goethite (HFeO2) (Pnma), no spin by DFT-PBEsol -> near-Fermi-level density of states (DOS, window half-width ≈ 0.4 eV) 0.742 states/eV per atom
MgO (Fm-3m), +0.75% uniaxial strain along [110] by CHGNet 0.3.0 (machine-learned potential) -> mean atomic volume 9.7 Å³ per atom; vs experiment: unstrained MgO (Fm-3m): volume = 9.33 Å³/atom (diffraction)
ordered AlP<sub>0.5</sub>As<sub>0.5</sub> (P3m1) by DFT-PBE -> min. optical phonon freq. at Γ (imag. as negative) 87.59 cm-1
Co<sub>2</sub>NiSi<sub>6</sub> (P-3m1), 8 GPa by optB88-vdW -> mean atomic volume 12.5 Å³ per atom
ordered AlAs<sub>0.5</sub>Sb<sub>0.5</sub> (P-4m2), ε<sub>biax</sub> = -1% in the (001) plane by MACE-MPA-0 (machine-learned potential) -> min. optical phonon freq. at Γ (imag. as negative) 81.53 cm-1
hcp Zn (P63/mmc), +2% uniaxial strain along [0001] by DFT-PBEsol (remark: doubtful) -> Fermi velocity averaged over the Fermi surface 14.52 10⁵ m/s, strain energy 2.777 meV atom⁻¹
InAsNi2O6 (R3), on the lattice of InSbNi2O6 by DFT-PBE -> net magnetization 0.01 Bohr magnetons per atom
ZrSeTe, 2D slab by DFT (LDA) -> near-Fermi-level density of states (DOS, window half-width ≈ 0.2 eV) 0.288 states/eV per atom
Ba2SrTi3O9 (Pm), +1.6% biaxial strain in the (001) plane by DFT-PBE -> strain energy 2.631 meV atom⁻¹, ⟨σ<sub>∥</sub>⟩ (tension positive) 2.042 GPa
PdMoTe4 (P-3m1), at 1.5 GPa by rev-vdW-DF2 -> volume strain ε<sub>V</sub> -2.816 %
AlBN<sub>2</sub> (Cm), ε<sub>biax</sub> = +1.6% in the (100) plane by DFT-PBEsol -> static dielectric constant 10.0
tetragonal SrTiO<sub>3</sub> (I4/mcm) by optB88-vdW -> mean atomic volume 12.1 Å³ per atom; vs experiment: volume = 11.84 Å³/atom (diffraction)
Cu2InGaO4 (P-3m1), +2.4% biaxial strain in the (10-10) plane by PET-OMat-S (machine-learned potential) -> strain energy 11.73 meV atom⁻¹, ⟨σ<sub>∥</sub>⟩ (tension positive) 5.984 GPa
VWGe<sub>2</sub>Si<sub>2</sub> (Amm2) by DFT-r2SCAN -> near-Fermi-level density of states (DOS, window half-width ≈ 0.2 eV) 0.325 states/eV per atom
NbSn<sub>3</sub>S<sub>8</sub> (P-6m2) by PBE+D3(BJ) -> calculated band gap 0.00 eV
ZrTa2Nb2N5 (R3m) by DFT-PBEsol (remark: doubtful) -> near-Fermi-level density of states (DOS, window half-width ≈ 0.2 eV) 0.455 states/eV per atom